## tetragonal Mn2P (dimanganese phosphide) (#129)
r²SCAN results
remark: not the ground state
average volume per atom: 12 Å3/atom
experimental value: Mn2P (P-62m): volume = 12.26 Å³/atom (diffraction)

## rhombohedral Mo4S7Te (#160)
PBEsol results
remark: without LO-TO splitting
highest Γ-point phonon frequency: 441 cm^-1